Computed values

Formula, Symmetry, System, Method, Remark, Result, experiment
monoclinic Hf2PtS3Se3, #8, -, r2SCAN+D3(BJ), -, formation energy from the elements -1.2 eV atom⁻¹, -
Y-Sc-In compound Y3ScIn4, -, "(110)-oriented slab, thickness: approx. 10 Å", r²SCAN, -, density of states within about 0.2 eV of the Fermi energy 0.753 states/eV per atom, -
orthorhombic Pd-Cu compound Pd3Cu4, #69, -, MS-B86bl, -, density of states within about 0.4 eV of the Fermi energy 0.595 states/eV per atom, -
triclinic Pb7S2Se2Te3, #2, "point defect Pb_Se^×, 28-atom supercell, elemental reference states", GGA-PBEsol, -, E_form 2.6 eV, -
monoclinic hafnium iridium silicide Hf2IrSi2, #12, "point defect Bi_Si, substitution level 1/12", r²SCAN, -, substitution energy 4.2 eV, -
rhombohedral calcium rhodium arsenide Ca2Rh3As, #166, "point defect B_i^×, 24-atom supercell, elemental reference states", optB88-vdW, doubtful: it includes the strain energy of another functional's geometry, E_form 1.7 eV, -
orthorhombic potassium tin hydride KSnH, #40, -, sX-LDA, -, computed electronic band gap 0.5 eV, -
rhombohedral lutetium aluminum oxide Lu3AlO6, #148, "point defect Lu_i^×, 40-atom supercell, elemental reference states", HSE, doubtful: it includes the strain energy of another functional's geometry, E_form 5.7 eV, -
orthorhombic Cd3S2Te3Zn2, #44, "(100) surface, 6.4 Å thick layer", GGA-PBEsol, -, surface energy 0.3 J m-2, -
tetragonal Ag-Cu-Zn compound AgCu2Zn3, #123, "(110) surface, 6.0 Å thick layer", HSE, doubtful, density of states within about 0.2 eV of the Fermi energy 0.280 states/eV per atom, -
tetragonal Hf-Zr-Mo-Rh compound HfZrMoRh, #99, "point defect Mo_Rh^×, 32-atom simulation cell", r²SCAN, -, density of states within about 0.4 eV of the Fermi energy 0.805 states/eV per atom, -
tetragonal GeS2SiY4, #119, "point defect Bi_Ge, substitution level 1/4", GGA-PBEsol, -, density of states within about 0.4 eV of the Fermi energy 0.221 states/eV per atom, -
Al5As2Sb3, R3m, "(11-20) surface, 6.3 Å film", HISS, -, valence band maximum below the vacuum level 5.7 eV, -
rhodium palladium arsenide RhPdAs, -, "(10-10)-oriented slab, ca. 11 Å thick, in the ordered crystal's own setting, outermost Pd sites occupied by Cu", GGA-PBEsol, -, mean nearest-neighbour distance 2.436 angstrom; thickness between the outermost atoms 9.329 angstrom; first-neighbor distance from a substitutional site to the film's host atoms 2.442 angstrom, -
tetragonal iron thallium selenide Fe2TlSe2, #139, "point defect Cu_Fe, substitution level 1/10", r²SCAN, "doubtful: the cells may differ in a second way, such as a distortion that only some of them made, so their differences needn't come from the stated change", substitution energy -0.8 eV, -
tetragonal V-Sn compound VSn2, #140, "(101) surface, 8.3 Å thick layer", HSE, doubtful: it includes the strain energy of another functional's geometry, surface energy 1.0 J m-2, -
orthorhombic Y-Au-Al-Sn compound Y2Au3Al4Sn, #21, -, HSE, -, density of states within about 0.4 eV of the Fermi energy 0.255 states/eV per atom, -
orthorhombic tungsten titanium oxide WTiO4, #26, "(110) surface, 7.2 Å thick layer", HSE, doubtful: this k-mesh is coarse for a metal, EA 4.0 eV, -
YGa3, Pm-3m, "neutral Ga-on-Y antisite, 32-atom cell", GGA-PBEsol, doubtful, density of states within about 0.4 eV of the Fermi energy 0.375 states/eV per atom, -
SiS2, -, "(010) film, about 12 Å thick, with O for the outermost S", LDA, -, EA 3.9 eV, -
trigonal potassium vanadium chloride KV2Cl6, #162, -, SevenNet-0 (machine-learned potential), -, formation energy from the elements -1.5 eV atom⁻¹, -
CoNi2Pt2Pd, I-4m2, -, EAM (force field), -, Debye temperature from elastic wave velocities 288.4 K, -
Cr4GeSe8, F-43m, "neutral Se interstitial, 26-atom cell", r²SCAN, -, density of states within about 0.4 eV of the Fermi energy 0.178 states/eV per atom; near-EF spin polarization 39.03 %; net spin magnetic moment per cell 22.17 μB; highest spin moment of any atom 3.002 μB, -
clinopyroxene CoGe2O6Sr, -, "(001) surface, 5.3 Å thick layer", GGA-PBEsol, doubtful: the result may have an error that comes from the set-up or the analysis, highest spin moment of any atom 2.453 μB, -
trigonal C4Si3Ti, #156, "vanadium-for-Ti substitution (site 1 of 2), doped with 25% vanadium", GGA-PBEsol, -, net spin magnetic moment per cell 0.997 μB; highest spin moment of any atom 0.514 μB, -
monoclinic yttrium copper selenide Y2CuSe, #11, "point defect Y_i^×, 32-atom simulation cell", HISS, -, density of states within about 0.4 eV of the Fermi energy 0.448 states/eV per atom, -
monoclinic AsSb3Te3, #6, -, MS0, doubtful: it includes the strain energy of another functional's geometry, formation energy from the elements 0.0 eV atom⁻¹, -
tetragonal V-Ru compound V7Ru, #139, "(100) surface, 6.3 Å thick layer", vdW-DF2, -, vacuum work function 5.0 eV, -
orthorhombic S3Se2Zn5, #44, "(100) surface, 3.9 Å thick layer", N12, doubtful: it includes the strain energy of another functional's geometry, surface energy 0.3 J m-2, -
zirconium nitride chloride (ZrNCl), -, "point defect O_N in a sheet, substitution level 1/8", HSE, doubtful, vacuum work function 3.9 eV, -
orthorhombic CdPSbSn, #24, "vanadium-for-Sn substitution, substitution level 1/8", HSE, -, substitution energy 0.3 eV, -
NiCo, P2/m, -, r2SCAN+rVV10, -, net magnetization 1.3 μ_B/atom, "NiCo (alloy, Fm-3m): saturation moment per atom = 1.235 μB (magnetic induction)"